First-principles data

[DFT-LDA] YAgGa [No. 194]: volume = 19.7 Å^3/atom
[DFT (PBEsol)] In₂Ga₂N₃As [No. 25], +2.4% biaxial strain in the (010) plane: volume = 16.3 Å^3/atom
[DFT-LDA] ZrRuSi [Pnma]: volume = 15.5 Å^3/atom; vs experiment: ZrRuSi (P-62m): volume 15.78 Å³/atom (diffraction)
[r2SCAN meta-GGA] delafossite YCuO2 [R-3m], +2% biaxial strain in the (11-20) plane: volume = 15.7 Å^3/atom
[DFT (PBEsol)] SrTiF₆ [No. 166], -1.5% biaxial strain in the (0001) plane: volume = 12.6 Å^3/atom
[HSE06 hybrid DFT] Co₂AlGe₂ [No. 164], +1% biaxial strain in the (0001) plane: volume = 13.2 Å^3/atom
[DFT (PBEsol)] Mg3CdO4 [P3m1]: volume = 12.9 Å^3/atom
[DFT-LDA] Sc3PdGa3Ge2 [P-62m]: volume = 16.5 Å^3/atom
[r²SCAN+rVV10] Cu2CrS4 [P-42m], +2% biaxial strain in the (001) plane: volume = 20.4 Å^3/atom
[r²SCAN+D4] Cu₈SeO₃ [No. 216]: volume = 15.0 Å^3/atom
[DFT-LDA] HfPtPd₂ [No. 123]: volume = 15.2 Å^3/atom
[MACE-MPA-0 (machine-learned potential)] KRb₃Pd₂H₄ [No. 38], -0.8% uniaxial strain along [010]: volume = 23.3 Å^3/atom
[HSEsol+SOC] Sr₂Cu₂InSi [No. 99]: volume = 23.6 Å^3/atom
[PBEsol+D3] K2NaSbO4 [I-4]: volume = 17.6 Å^3/atom
[PET-OMat-S (machine-learned potential)] IrNiGeSi [No. 31]: volume = 14.3 Å^3/atom
[DFT (PBEsol)] Al₂W₅ [No. 166]: volume = 15.4 Å^3/atom
[vdW-DF2] BiSbOSe₂ [No. 36] (remark: doubtful: it relaxed to a cell whose proportions differ from the given one's by over 8%): volume = 26.8 Å^3/atom
[WC] Hf₂N₂S [No. 139]: volume = 19.7 Å^3/atom
[DFT (PBEsol)] CdZn₄Te₅ [No. 119]: volume = 29.1 Å^3/atom
[r²SCAN+D3(BJ)] In₂Ga₂Se₂STe [No. 8]: volume = 27.7 Å^3/atom
[r²SCAN+SOC] IrPdAl4 [C2/m]: volume = 14.4 Å^3/atom
[DFT (PBEsol)] Sr3CaCu2 [P4/mmm]: volume = 31.6 Å^3/atom
[BEEF-vdW] Ba₂PtZnN [No. 123]: volume = 26.7 Å^3/atom
[PET-OMAD-S (machine-learned potential)] Ba2MgAl2As4 [C2/m]: volume = 24.9 Å^3/atom